First-principles data

In experiments on VRu (Pm-3m), the volume is 13.37 Å³/atom (diffraction).
Q: What does vdW-DF-cx give for B2 VRu in Pm-3m?
A: The volume is 13.3 Å³/atom.

In the lab, Zn (P63/mmc) shows a volume of 15.21 Å³/atom (diffraction).
Task: estimate the PBE result for hexagonal close-packed Zn.
Answer: volume 13.9 Å³/atom

Q: What does AM05 give for PbCuO2 in P4/mmm?
A: The volume is 13.4 Å³/atom.

Measurements on unstrained CdSe (P63mc) find a volume of 28.05 Å³/atom (diffraction).
Task: estimate the PBE result for sphalerite-type CdSe (+0.5% [110] uniaxial strain).
Answer: volume 29.9 Å³/atom

Task: estimate the PBE result for Ga5P2As3 in R3m (-1.5% biaxial strain in the (0001) plane).
Answer: volume 22.2 Å³/atom

Task: estimate the PBEsol result for tetragonal Pb2HfNbO6 (lead hafnium niobium oxide) in P4/mmm (+1% [001] uniaxial strain).
Answer: volume 13.7 Å³/atom

Q: What does r2SCAN give for tetragonal ThCu4Al8 intermetallic in I4/mmm?
A: The volume is 15.4 Å³/atom.

Q: What does r2SCAN give for monoclinic TaNbC2 (tantalum niobium carbide) in Pm?
A: The volume is 12.1 Å³/atom.

Task: estimate the PBEsol result for hexagonal HfZr intermetallic in P-6m2 (-1.5% isotropic strain within the (0001) plane).
Answer: volume 21.6 Å³/atom

Task: estimate the PET-MAD-S 1.6 (machine-learned potential) result for monoclinic Ag5CuIn2 intermetallic in Pm.
Answer: volume 17.6 Å³/atom

Q: What does PET-OMAD-S (machine-learned potential) give for orthorhombic W2MoSi6 (tungsten molybdenum silicide) in C222?
A: The volume is 13.3 Å³/atom.

Task: estimate the LDA result for SnSi2 in I-4m2 (+1.6% biaxial strain in the (110) plane).
Answer: volume 24.3 Å³/atom

Q: What does rigid-ion Morse (force field) give for orthorhombic SrCaTi2O6 (strontium calcium titanium oxide) in Cmcm (+1% isotropic strain within the (001) plane)?
A: The volume is 11.8 Å³/atom.

When unstrained Ag3BO3 (R32) is measured, the volume is 13.59 Å³/atom (diffraction).
Task: estimate the PBEsol result for rhombohedral Ag3BO3 in R32 (-2.4% [0001] uniaxial strain).
Answer: volume 12.7 Å³/atom

In experiments on Ge2N2O (Cmc21), the volume is 13.68 Å³/atom (diffraction).
Task: estimate the PBE result for Ge2N2O in Cmc21.
Answer: volume 14.4 Å³/atom

Task: estimate the PET-OMAD-S (machine-learned potential) result for tetragonal TiCoGa5 intermetallic in P4/mmm (+2% [001] uniaxial strain).
Answer: volume 14.9 Å³/atom

In the lab, MgAl2O4 (Fd-3m) shows a volume of 9.42 Å³/atom (diffraction).
Q: What does PET-OMat-S (machine-learned potential) give for normal spinel MgAl2O4?
A: The volume is 9.7 Å³/atom.

Q: What does PBE give for CdHgZn2Se4 in P3m1?
A: The volume is 26.9 Å³/atom.

Q: What does CHGNet 0.3.0+D3(BJ) (machine-learned potential) give for rhombohedral Li4TaCo3O8 (lithium tantalum cobalt oxide) in R-3m (-3% [0001] uniaxial strain)?
A: The volume is 9.0 Å³/atom.

Task: estimate the PBEsol result for tetragonal ScTaO4 (scandium tantalum oxide) in P-4m2.
Answer: volume 10.4 Å³/atom

Experiment gives unstrained NaGa4 (I4/mmm) a volume of 20.17 Å³/atom (diffraction).
Q: What does LDA give for tetragonal NaGa4 intermetallic in I4/mmm (-0.5% [001] uniaxial strain)?
A: The volume is 18.7 Å³/atom.

In the lab, unstrained AgCrS2 (R3m) shows a volume of 17.93 Å³/atom (4 K, diffraction).
Q: What does PET-OMat-S (machine-learned potential) give for rhombohedral AgCrS2 (silver chromium sulfide) in R3m (-1% isotropic strain within the (0001) plane)?
A: The volume is 18.3 Å³/atom.

Q: What does rigid-ion Morse (force field) give for tetragonal Sr2TiZrO6 (strontium titanium zirconium oxide) in P4/mmm (at a pressure of 6 GPa)?
A: The volume is 12.9 Å³/atom.

Q: What does PET-MAD-S 1.6 (machine-learned potential) give for tetragonal Nb6RhPt intermetallic in P4/mmm?
A: The volume is 17.3 Å³/atom.